| compound | space group | case | theory | theoretical smallest direct gap [eV] | experiment |
|---|---|---|---|---|---|
| Li4TeO5 | P-1 | - | DFT-PBEsol | 3.039 | - |
| ScAlN2 | P4/mmm | - | GW (G0W0@PBE) | 1.921 | - |
| WMoS2Se2 | P-6m2 | - | DFT (LDA) | 1.279 | WMoS2Se2 (alloy, P63/mmc): optical gap 1.74 eV (nanostructure, UV-Vis absorbance) |
| α-BiNbO4 | - | - | DFT-HSE06 | 4.460 | BiNbO4 (P-1): optical gap 3.36 eV (at an unstated temperature, by diffuse reflectance, on a polycrystal) |
| Ge3SiO8 | C2/m | +2.25% uniaxial strain along [100] | DFT-PBEsol | 2.228 | - |
| antiperovskite Ca3SnO | Pm-3m | on the lattice of Ca3PbO | DFT-r2SCAN | 0.170 | - |
| InAl3P4 | R3m | - | DFT-HSE06 | 2.755 | - |
| CdMg3Te4 | Amm2 | - | HSE06@PBE | 2.558 | CdMg3Te4 (alloy, F-43m): band gap 2.8 eV (film) |
| 2H delafossite CuGaO2 | - | - | PBE0+D4 | 4.497 | CuGaO2 (Pna21): band gap 1.47 eV (powder, diffuse reflectance absorption edge) |
| Pb2SnTiO6 | P4/mmm | - | SCAN | 2.221 | - |
| Ba2CuO2Br | R-3m | on the lattice of Sr2CuO2Br | PBE+U | 2.979 | - |
| AlTaO4 | Cmmm | - | WC | 1.836 | - |
| Ga2AlP3 | Cm | - | HSE06@PBE | 2.507 | - |
| Al3AsSb2 | Imm2 | - | DFT-PBE | 1.053 | - |
| tetragonal scheelite NaO4I | - | - | DFT-r2SCAN | 2.500 | - |
| BiInBr6 | - | sheet, +2.4% biaxial strain in its plane | DFT-PBEsol | 3.031 | - |
| LiI | Fm-3m | - | HSE06@PBE | 5.248 | band gap 6.1 eV (NaCl structure) |
| Mo4Se3Te5 | Pm | - | HSE06@PBE | 1.302 | - |
| Zn2SSe | P3m1 | +0.75% biaxial strain in the (0001) plane | HSE06@PBE | 2.549 | - |
| FeGa3 | P42/mnm | - | r2SCANh | 1.523 | - |
| HfSiO4 | Cmmm | - | DFT-HSE06 | 3.466 | - |
| low clinoenstatite MgSiO3 | - | +1.6% biaxial strain in the (010) plane | HSEsol | 6.486 | unstrained MgSiO3 (enstatite, Pbca): band gap 8.8 eV (300 K, normal-incidence specular reflectance) |
| LuScTa2O8 | P2 | -3% uniaxial strain along [001] | DFT-r2SCAN | 4.777 | - |
| MgZn4O5 | C2/m | - | r2SCAN+D4 | 2.462 | Zn0.8Mg0.2O (alloy, Fm-3m): smallest direct gap 4.73 eV (film, abstract says band gap) |